Computed values

| compound | space group | system | theory | remark | result | experiment |
|---|---|---|---|---|---|---|
| C₂₀H₁₇ClN₂O₄ | P1, #1 | under 4.5 GPa pressure | HSE06+D3(BJ) | doubtful | m_e* 3.36 m_e | - |
| Ti-Co compound TiCo₇ | Fm3̄m, #225 | (001) biaxial strain, ε = -0.75% | MEAM (force field) | - | mean atomic volume 11 Å³/atom | - |
| KIn₃As₂Se₂ | P4̄m2, #115 | - | DFT (LDA) | doubtful: the gap is so narrow that the bands may be inverted | m_e* 0.05 m_e | - |
| Mn-Ru compound MnRu₃ | Pmmn, #59 | (001) biaxial strain, ε = -2.4% | DFT-PBEsol | - | DOS near E_F (about ±0.2 eV) 0.867 states/eV per atom; E_strain 33.08 meV per atom; avg. in-plane stress (+ = tension) -18.18 GPa | - |
| Mg₂CdGeO₄ | Cm, #8 | - | DFT-PBEsol | doubtful: the gap is so narrow that the bands may be inverted | m_e* 0.44 m_e | - |
| NiAgB₂F₈ | P3̄m1, #164 | - | MGGAC | doubtful: the average over energy may be far from the value at the Fermi level itself, and can even change the other way | DOS near E_F (about ±0.4 eV) 0.304 states/eV per atom | - |
| Hf-Fe compound HfFe₂ | Fd3̄m, #227 | - | DFT-PBEsol | - | total magnetic moment per atom 1.0 μB per atom | net moment 1.12 μB/atom (at 4.2 K) |
| C₃Cl₃N₃ | C2/c, #15 | under 4 GPa pressure | DFT (LDA) | - | m_e* 2.04 m_e | - |
| Ti-W-Mn compound TiW₂Mn | P4/nmm, #129 | (001) biaxial strain, ε = +2.4% | DFT-r2SCAN | doubtful: two programs disagree under PBEsol | extinction coefficient κ (λ = 589 nm) 3.487 | - |
| ordered RuSi₀.₇₅Ge₀.₂₅ | R3, #146 | uniaxial strain ∥ [11̄00]: +1.2% | r²SCANh | - | computed E_g 0.6 eV | - |
| C₆FI₂N₃O₆ | C2, #5 | under 2 GPa pressure | r²SCAN+D3(BJ) | doubtful: two programs disagree under rVV10 | m_e* 3.79 m_e | - |
| calcium rhodium oxide (Ca₂RhO₄) | I4/mmm, #139 | - | MACE-MPA-0 (machine-learned potential) | - | lowest optical-branch frequency at the BZ center (negative for an imaginary mode) -85.70 cm⁻¹ | - |
| Mn2IrAl2B2 | Cmmm | on the lattice of Mn2CoAl2B2 | DFT-PBEsol | - | total magnetic moment per atom 0.1 μB per atom | - |
| C3H7PO2 | P-1 | at 4 GPa | HSE06+D3 | - | a-axis lattice constant 5.314 Å; b lattice parameter 6.078 Å; cell parameter along the c axis 7.257 Å; D_calc 1.634 g cm⁻³; average nearest-neighbour interatomic distance 1.198 Å; distance from hydrogen to the closest atom in its first coordination shell 1.084 Å | - |
| rubidium lithium mercury telluride (RbLiHgTe₂) | I4̄m2, #119 | at the lattice parameters of CsLiHgTe₂ | DFT-PBEsol | - | bulk modulus K 16 GPa | - |
| FeSbO₄ (iron(III) antimonate) | I4₁md, #109 | (001) biaxial strain, ε = +2.4% | HSE03 | - | computed lowest direct band-gap energy E_dir 2.672 eV | - |